Simulation summary

[r2SCAN] scheelite strontium tungstate (I4₁/a, #88), Hf substituting for W (HfW), 12.5% Hf doping: cell parameter a = 5.453 Å, lattice constant c = 11.91 Å, mean dopant–neighbour distance over the 4 closest atoms = 1.961 Å, per-atom volume change ΔV/V_0 = 0.574 %
[r2SCAN] Ag₂In₂STe₃ (C2, #5), Se substituting for S (SeS), 1 of 4 replaced: cell parameter a = 13.89 Å, cell parameter along the b axis = 6.416 Å, lattice constant c = 6.347 Å, mean dopant–neighbour distance over the 4 closest atoms = 2.646 Å, per-atom volume change ΔV/V_0 = 0.865 %
[HSE06] KInTe₂ (I4/mcm, #140): cell parameter a = 8.756 Å, lattice constant c = 7.386 Å, ρ_calc = 4.799 g/cm3, nearest-neighbor distance averaged over all atoms = 3.041 Å, shortest nearest-neighbor distance = 2.824 Å; vs experimental value: a = 8.52, c = 7.39 Å (diffraction)
[r2SCAN+rVV10] Ta₂WMoS₈ (P3m1, #156), Sb substituting for Ta (SbTa) (site 1 of 2), 1 of 6 replaced: cell parameter a = 3.273 Å, lattice constant c = 24.73 Å, mean dopant–neighbour distance over the 6 closest atoms = 2.618 Å, per-atom volume change ΔV/V_0 = 1.639 %
[r2SCAN] Sc₂Rh₄ZnGa (P4/mmm, #123): cell parameter a = 4.375 Å, lattice constant c = 6.207 Å, ρ_calc = 8.897 g/cm3, nearest-neighbor distance averaged over all atoms = 2.678 Å, mean Ga–neighbor distance (8 nearest neighbors) = 2.673 Å
[r2SCAN+D3(BJ)] TaOCl₂Br (C2/m, #12), Se substituting for Cl (SeCl) (2-fold site), 1 of 12 replaced: cell parameter a = 13.13 Å, cell parameter along the b axis = 3.798 Å, lattice constant c = 11.41 Å, mean dopant–neighbour distance over the 2 closest atoms = 2.684 Å, per-atom volume change ΔV/V_0 = 0.665 %
[r2SCAN] Sr₃Ti₂O₆ (I4/mmm, #139), N substituting for O (NO) (next to 1 Ti), 16.7% N doping: cell parameter a = 3.913 Å, lattice constant c = 20.28 Å, mean separation between the doped site and its nearest neighbour (NN) = 1.799 Å, per-atom volume change ΔV/V_0 = 1.277 %
[r2SCAN] Au2Ni3Sn2 (R-3m): cell parameter a = 4.320 Å, lattice constant c = 20.40 Å, ρ_calc = 12.20 g/cm3, nearest-neighbor distance averaged over all atoms = 2.585 Å, shortest nearest-neighbor distance = 2.503 Å
[r2SCAN] wurtz-stannite Ag₂CdGeS₄, vanadium substituting for Ag, 1 of 8 replaced: cell parameter a = 7.809 Å, cell parameter along the b axis = 7.068 Å, lattice constant c = 6.652 Å, mean dopant–neighbour distance over the 4 closest atoms = 2.424 Å, per-atom volume change ΔV/V_0 = -0.195 %
[PBEsol] RhCo₆ (I4/mmm, #139), Ni substituting for Co (NiCo) (site 2 of 3), 1 of 30 replaced: cell parameter a = 2.521 Å, lattice constant c = 24.16 Å, mean dopant–neighbour distance over the 12 closest atoms = 2.471 Å, per-atom volume change ΔV/V_0 = -0.010 %
[r2SCAN] MnCr₂SnO₆ (R3, #146), Fe substituting for Mn (FeMn), 1 of 4 replaced: cell parameter a = 5.162 Å, lattice constant c = 13.82 Å, mean dopant–neighbour distance over the 6 closest atoms = 2.136 Å, per-atom volume change ΔV/V_0 = -0.273 %
[PBEsol] Ce₄N₂Se₃ (C2/c, #15): cell parameter a = 12.79 Å, cell parameter along the b axis = 9.886 Å, lattice constant c = 6.305 Å, ρ_calc = 6.878 g/cm3, nearest-neighbor distance averaged over all atoms = 2.501 Å, cell angle beta (conventional cell) = 90.38 degrees
[PBEsol] Ca2TiIr3 (P63/mmc): cell parameter a = 5.551 Å, lattice constant c = 7.965 Å
[r2SCAN] ZnIn₂SnO₆ (R3, #146), Sb substituting for Sn (SbSn), 1 of 7 replaced: cell parameter a = 5.409 Å, lattice constant c = 14.34 Å, mean dopant–neighbour distance over the 6 closest atoms = 2.024 Å, per-atom volume change ΔV/V_0 = 0.513 %
[r2SCAN+rVV10] TlSnCl₃ (thallium tin trichloride) (R3̄, #148): cell parameter a = 8.171 Å, lattice constant c = 16.22 Å
[r2SCAN] Sc₂AgGa (P4/mmm, #123): cell parameter a = 3.340 Å, lattice constant c = 6.932 Å, ρ_calc = 5.746 g/cm3, nearest-neighbor distance averaged over all atoms = 2.920 Å, shortest nearest-neighbor distance = 2.910 Å